Computed values

Compound	Symmetry	System	Theory	Formation energy [eV/atom]	measured
trigonal Ho2Rh3In intermetallic	P-3m1	-	r²SCAN	-0.89	-
Gd2MgO4	Pnma	-	r²SCAN	-3.29	-
hexagonal Pt3In2 intermetallic	P6_3/mmc	-	r²SCAN	-0.58	-
orthorhombic I	Cmce	-	r²SCAN+rVV10	0.00	-
In31CrO32	I4mm	-	r²SCAN	-1.55	-
rhombohedral PaSc2 intermetallic	R-3m	-	r²SCAN	0.05	-
CaSeO3	P21/c	-	r²SCAN	-2.04	-
cubic lithium nickel silicide (Li2NiSi)	F-43m	-	r²SCAN	-0.34	-
MnTa2Te6	C2/m	-	r²SCAN+rVV10	-0.40	-
monoclinic rubidium zinc oxide (Rb2Zn2O3)	C2/m	-	r²SCAN	-1.50	-
orthorhombic manganese tin oxide (MnSn2O6)	Pbcn	-	r²SCAN+U+rVV10	-1.91	-
Hf2Zr3N4	C2/m	-	r²SCAN	-1.76	-
tetragonal lanthanum copper antimonide (LaCu2Sb2)	P4/nmm	-	r²SCAN	-0.58	-
monoclinic calcium aluminum niobium oxide (Ca2AlNbO6)	P2_1/c	-	r²SCAN	-3.29	-
trigonal zinc tungsten molybdenum nitride (Zn17W18MoN36)	P-3m1	-	r²SCAN	-0.39	-
V7Zn	R-3m	-	r²SCAN	0.00	-
tetragonal ErPt2Cu intermetallic	P4/mmm	-	r²SCAN	-0.95	-
orthorhombic YGa intermetallic	Cmcm	-	r²SCAN+rVV10	-0.77	formation enthalpy -140 kJ/mol (powder, high-temperature direct synthesis calorimetry)
La3VO6	Cmc21	-	r²SCAN+U	-3.45	-
monoclinic manganese zinc antimonide (MnZnSb)	P2_1/m	-	r²SCAN	-0.13	-
Sc22Ge20B	I4mm	no spin	r²SCAN	-0.86	-
cubic strontium tungsten oxide (SrW4O12)	Im-3m	-	GGA-PBEsol	-2.39	-
monoclinic CsAsBr4	P2_1/c	-	r²SCAN+rVV10	-1.00	-
NiAs-type CoSb	P6_3/mmc	-	r²SCAN+rVV10	-0.05	formation enthalpy -42 kJ/mol
orthorhombic NbNi3 intermetallic	Pmmn	-	r²SCAN	-0.28	formation enthalpy -130 kJ/mol, or -0.33 eV per atom (give or take 0.049, by calorimetry)
aluminum nitride (AlN)	-	-	r²SCAN+rVV10	-1.68	formation enthalpy -318 kJ/mol (hexagonal, 298.15 K)
monoclinic calcium vanadium oxide (CaV2O6)	C2/m	-	r²SCAN	-2.82	formation enthalpy -2329 kJ/mol (298 K, Kubaschewski's thermochemical tables)
tetragonal strontium bismuth hydride (Sr2BiH)	P4/nmm	-	r²SCAN+rVV10	-0.76	-
monoclinic In7Sb24BS48	Cm	-	HSE06+D3	-0.29	-
cubic zinc beryllium telluride (ZnBe3Te4)	P-43m	-	r²SCAN	-0.47	-
monoclinic In2TeSe4	C2/m	-	r²SCAN+rVV10	-0.47	-
CuScW2O8	P2/c	-	r²SCAN	-2.42	-